First-principles data

1. Ni2AgIn4 [R-3m]: DFT-PBEsol volume 19.5 Å³/atom
2. rhombohedral SnGeSeTe [R-3m], 25% unlike-species pairs, R-3m ordering: DFT-PBEsol volume 26.0 Å³/atom
3. monoclinic ordered HgSe0.5Te0.5 [Cm]: DFT-PBEsol volume 31.7 Å³/atom
4. rhombohedral Au6Al [R-3], at 5 gigapascals: SevenNet-l3i5 (machine-learned potential) volume 17.2 Å³/atom
5. monoclinic Co3Ni3Ge2Si4 [Pm]: DFT-PBEsol volume 11.6 Å³/atom
6. triclinic C12H12N2Te2 [P-1]: PET-OMAD-S+D3(BJ) (machine-learned potential) volume 10.6 Å³/atom; vs measured: volume = 11.63 Å³/atom (93 K, diffraction)
7. trigonal CdMg5Se6 [P3m1]: DFT (LDA) volume 25.6 Å³/atom
8. Sc2PdZn [Fm-3m]: PET-MAD-S 1.6 (machine-learned potential) volume 18.1 Å³/atom